Calculated properties

[LDA] Mg2Zn3O5 (R-3m): mean atomic volume = 9.2 Å3/atom
[PBEsol] CuVOSe (Pmm2): mean atomic volume = 14.4 Å3/atom
[rev-vdW-DF2] Ta2W2Se5Te3 (P3m1), +3% (0001) biaxial strain: mean atomic volume = 24.1 Å3/atom
[PBE+D3(BJ)] MgCdZn2S4 (P3m1), +0.75% axial strain in the [11-20] direction: mean atomic volume = 22.0 Å3/atom
[PET-OMat-S (machine-learned potential)] Fe2Co3Ga (P4/mmm), +1.5% biaxial strain in the (100) plane: mean atomic volume = 11.8 Å3/atom
[PBEsol] Sn (P63/mmc): mean atomic volume = 34.8 Å3/atom [expt.: Sn (I41/amd): volume = 27.05 Å³/atom (diffraction)]
[r²SCAN] CSi3 (R3m): mean atomic volume = 14.7 Å3/atom
[PET-OMat-S (machine-learned potential)] YSc2N3 (C2/m), -0.5% (100) biaxial strain: mean atomic volume = 12.5 Å3/atom
[PET-OMAD-S (machine-learned potential)] Co3Sn3Si (Cm), +1% biaxial strain in the (001) plane: mean atomic volume = 16.3 Å3/atom
[PBE] AlGaNSb (Pc): mean atomic volume = 18.7 Å3/atom
[Stillinger-Weber (force field)] 4H-ZnS (P6_3mc), initial space group P63mc: mean atomic volume = 19.7 Å3/atom [expt.: volume = 19.81 Å³/atom (4-layer polytype, diffraction)]
[PBEsol] BaSrTi2O6 (P4/mmm), +1.5% (001) biaxial strain: mean atomic volume = 12.5 Å3/atom
[PBE] RuSi2 (Fm-3m): mean atomic volume = 15.2 Å3/atom
[PBEsol] Zn3SeTe2 (Imm2): mean atomic volume = 26.0 Å3/atom
[PBE] spinel CuFeCr4S8 (remark: not the ground state): mean atomic volume = 17.4 Å3/atom [expt.: volume = 17.36 Å³/atom (diffraction)]
[PBE+D3(BJ)] CuSe (P63mc): mean atomic volume = 19.9 Å3/atom [expt.: CuSe (P63/mmc): volume = 19.31 Å³/atom (diffraction)]
[SevenNet-0+D3(BJ) (machine-learned potential)] BaSrZrTiO6 (P4/n): mean atomic volume = 13.6 Å3/atom
[PET-OMat-S (machine-learned potential)] Au8O3S (P-42m), +0.8% (001) biaxial strain: mean atomic volume = 19.6 Å3/atom
[GFN1-xTB (tight binding)] Al4P2AsSb (Pmm2): mean atomic volume = 22.2 Å3/atom
[GFN1-xTB (tight binding)] face-centered cubic Ti: mean atomic volume = 18.3 Å3/atom [expt.: Ti (P63/mmc): volume = 17.66 Å³/atom (diffraction)]
[PBE] In2PAs (P3m1): mean atomic volume = 28.0 Å3/atom
[PBEsol] PtCu4Al2 (R3m), +1.6% uniaxial strain along [0001]: mean atomic volume = 13.3 Å3/atom
[MACE-MPA-0+D3(BJ) (machine-learned potential)] Mo2S3Se (Pmn21): mean atomic volume = 18.3 Å3/atom
[PET-OMat-S (machine-learned potential)] EuBi2O4Br (P4/mmm), -1.2% (001) biaxial strain: mean atomic volume = 18.2 Å3/atom [expt.: unstrained EuBi2O4Br (P4/mmm): volume = 17.46 Å³/atom (diffraction)]
[PET-MAD-S 1.6 (machine-learned potential)] Hf5CuSn3 (P63/mcm): mean atomic volume = 20.3 Å3/atom
[LDA] GeSi3 (Imm2), +0.5% (010) biaxial strain: mean atomic volume = 20.5 Å3/atom
[PBEsol] Cd3Sc2O6 (R3m): mean atomic volume = 14.2 Å3/atom
[MACE-MPA-0 (machine-learned potential)] Ti3Nb3C2N4 (P3m1): mean atomic volume = 10.4 Å3/atom
[r²SCAN+D3(BJ)] InGaSe2 (R3m), 2 GPa: mean atomic volume = 25.3 Å3/atom
[PBEsol] Ba2RuNbO6 (Pmmm): mean atomic volume = 13.1 Å3/atom
[PBE+D3(BJ)] BiSbSeTe2 (R3m), at 1.5 GPa: mean atomic volume = 29.7 Å3/atom
[PBEsol] Al4P3As (R3m), -0.5% axial strain in the [11-20] direction: mean atomic volume = 21.0 Å3/atom